Calculated properties

Compound, Space group, Case, Theory, Remark, Result, measured
CaZrN2, R-3m, (10-14)-oriented surface, r2SCAN, -, surface energy σ 1.06 J/m^2, -
xenotime yttrium phosphate, -, temperature: 300, r2SCAN, -, "maximum directional lattice thermal conductivity at room temperature from the Boltzmann transport equation with r2SCAN 22.46 W/m-K; κ_L (avg., isotopically pure, 300 K, r2SCAN-BTE) 17.23 W/m-K; relative weight of four-phonon processes in the scattering of heat-conducting phonons at room temperature (r2SCAN Boltzmann transport) 5.8 %; phonon MFP at 50% of cumulative κ_L at room temperature from the Boltzmann transport equation with r2SCAN 46.4 nm; κ_ph,a (300 K, r2SCAN BTE) 14.57 W/m-K; component of the lattice thermal conductivity tensor along b at room temperature (DFT-r2SCAN, BTE) 14.57 W/m-K", "thermal conductivity = 12.02 W/(m K) (polycrystal, 98% dense, 293 K, from thermal diffusivity and specific heat)"
CuBe3AlO5, R3m, "temperature: 300, grain: 20", r²SCAN+U, -, "lattice thermal conductivity along the c axis at room temperature (BTE, r2SCAN+U) 34.07 W/m-K", -
HgCd2SeS2, Cmc21, -, r²SCAN+rVV10, -, volume per atom 26.3 Å3/atom, -
TaMo2Si6, I4/mmm, (0 0 1)-oriented surface, r2SCAN, -, work function 4.55 eV, -
La2BeO4, P21/c, -, r2SCAN, -, formation energy from the elements -3.46 eV/atom, -
Lu4Hf3O12, P-1, -, PBE0, -, computed smallest direct gap 6.84 eV; mass density 9.88 g/cm3; energy relative to competing phases 6 meV per atom, -
Hf6Fe16Ga7, I4/mmm, -, r2SCAN, the magnetic order is undecided, magnetization M 0.00 μB/atom, -
GeSe3, Pbcm, -, HSE06+D3, -, magnetization M 0.00 μB/atom, -
Fe3Al4Si, P4/mmm, -, PBEsol, -, volume per atom 11.9 Å3/atom, -
PbSbSeSF, C2/m, -, HSE06+D3, -, volume per atom 22.9 Å3/atom, -
Ra4ZrTi2SnO12, P63mc, -, G0W0@r²SCAN, -, "hole complexity factor (G0W0) 1.0; assured G₀W₀ valence-band complexity factor 1.0; assured m*_DOS,h (G₀W₀) 3.87 m_e", -